{"formula": "cubic ZrNi4Sn", "sg": "F-43m, no. 216", "case": "Sb_Sn, on 1 of 4 sublattice sites", "xc": "PET-OMat-S (machine-learned potential)", "ΔE_sub [eV]": 0.33}
{"formula": "HfBiZn", "sg": "P4/mmm", "case": "(110) surface, 9.1 Å film", "xc": "DFT-r2SCAN", "remark": "doubtful: the cells may differ in a second way, such as a distortion that only some of them made, so their differences needn't come from the stated change", "DOS near EF (about ±0.2 eV) [states/eV per atom]": 0.514}
{"formula": "Al3InGa2Se4S2", "sg": "Cm", "xc": "PET-OMat-S+D3(BJ) (machine-learned potential)", "bulk modulus [GPa]": 30}
{"formula": "monoclinic Os3Sn15O14", "sg": "Cm, no. 8", "case": "neutral Cu_i, 32 atoms/cell", "xc": "DFT-r2SCAN", "maximum displacement of a host atom from its unrelaxed position [Å]": 0.245}
{"formula": "ThGaSi", "sg": "I-4m2", "xc": "DFT-PBEsol", "remark": "without LO-TO splitting", "highest Γ-point phonon frequency [cm-1]": 380}
{"formula": "L12 AgAu3", "sg": "Pm-3m, no. 221", "xc": "PET-OMAD-S (machine-learned potential)", "E_form [eV/atom]": -0.04}
{"formula": "trigonal CoCuAl3", "sg": "P3m1, no. 156", "xc": "SevenNet-l3i5 (machine-learned potential)", "bulk modulus [GPa]": 132}
{"formula": "Bi2InSbTe6", "case": "neutral Sb_Te (next to 1 Bi and 2 In) in a sheet, 20 atoms/cell", "xc": "DFT-PBE", "vertical height h between the lowest and highest atoms [Å]": 7.684, "average nearest-neighbor outward relaxation at the defect site [Å]": 0.067, "maximum displacement of a host atom from its unrelaxed position [Å]": 0.461}
{"formula": "AlFeP2S6", "case": "sheet", "xc": "RPBE", "ionization energy [eV]": 4.33}
{"formula": "rhombohedral ordered AlP0.5As0.5", "sg": "R3m, no. 160", "case": "Ge_Al (next to 1 As and 3 P), on 1 of 14 sublattice sites", "xc": "MACE-MPA-0 (machine-learned potential)", "ΔE_sub [eV]": 1.44}
{"formula": "trigonal MoNbS2Se2", "sg": "P3m1, no. 156", "case": "neutral Nb_Mo, 24-atom cell, μi = μi(pure element)", "xc": "DFT (LDA)", "remark": "doubtful: it includes the strain energy of another functional's geometry", "formation energy E_f [eV]": -0.71}
{"formula": "orthorhombic ordered Sn0.75Si0.25O2", "sg": "Cmmm, no. 65", "xc": "DFT-PBEsol", "theoretical widest band gap in the vicinity of the Fermi level [eV]": 1.215, "theoretical energy gap between occupied and unoccupied states [eV]": 1.215}
{"formula": "trigonal ordered MoSe0.5Te1.5", "sg": "P-3m1, no. 164", "case": "neutral O_i, 36 atoms/cell", "xc": "rev-vdW-DF2", "maximum displacement of a host atom from its unrelaxed position [Å]": 0.125}
{"formula": "monoclinic Hg3Sb2S2Cl8", "sg": "C2/m, no. 12", "xc": "rVV10", "effective mass of electrons [mₑ]": 1.63}
{"formula": "SiO2", "sg": "Pna21", "case": "(010) surface, 14.2 Å film", "xc": "DFT-PBE", "ionization energy [eV]": 8.05, "measured": "SiO2 (amorphous): ionisation energy = 9.4 eV"}
{"formula": "trigonal HfZr2S6 (11-20)", "sg": "P-3m1, no. 164", "case": "9.4 Å thick", "xc": "r2SCAN+rVV10", "remark": "doubtful: it includes the strain energy of another functional's geometry", "E_surf [J/m2]": 0.09}
{"formula": "trigonal ordered WS1.5Se0.5", "sg": "P3m1, no. 156", "case": "neutral O_i, 24-atom cell, μi = μi(pure element)", "xc": "PBE+rVV10L", "remark": "doubtful: it includes the strain energy of another functional's geometry", "formation energy E_f [eV]": 0.79}
{"formula": "LiAg3Cl4", "sg": "C2/m", "xc": "DFT-PBE", "shortest interatomic contact [Å]": 2.654}
{"formula": "cubic MgO", "sg": "Fm-3m, no. 225", "xc": "rSCAN", "G_VRH [GPa]": 140.1, "polycrystalline Young's modulus (Hill) [GPa]": 330.9, "elastic constant C11 [GPa]": 325.2, "elastic constant C12 [GPa]": 96.75, "elastic constant C44 [GPa]": 160.6, "VRH Poisson's ratio": 0.181, "measured": "shear modulus = 128 GPa (recommended reference value G0, fully dense), Young's modulus = 310 GPa (ceramic, 298 K), C11 = 297 GPa (single crystal), C12 = 95.4 GPa (rocksalt, single crystal, Brillouin scattering), C44 = 148 GPa (single crystal, 293 K, ultrasonic), Poisson's ratio = 0.18 (cubic)"}
{"formula": "YRu3Al2", "sg": "P6/mmm", "case": "Al-site Bi, 1 in 12", "xc": "DFT-PBE", "remark": "doubtful: the average over energy may be far from the value at the Fermi level itself, and can even change the other way", "DOS near EF (about ±0.4 eV) [states/eV per atom]": 1.106}
{"formula": "tetragonal NiW (110)", "sg": "P4/mmm, no. 123", "case": "7.5 Å thick", "xc": "DFT-PBE", "remark": "doubtful: it includes the strain energy of another functional's geometry", "E_surf [J/m2]": 2.73}
{"formula": "Sb2Te3", "sg": "R-3m", "case": "neutral Sb vacancy, 35-atom cell, Sb-rich", "xc": "DFT (LDA)", "remark": "doubtful: it includes the strain energy of another functional's geometry", "formation energy E_f [eV]": 1.36}
{"formula": "rhombohedral BiSbSe2Te", "sg": "R3m, no. 160", "case": "sheet, thickness of 3 layers", "xc": "PBE+D3(BJ)", "cleaving energy [J/m2]": 0.43}
{"formula": "Ra", "case": "(110) film, ≈11-Å-thick layer", "xc": "rev-vdW-DF2", "theoretical VBM–CBM gap [eV]": 0.00}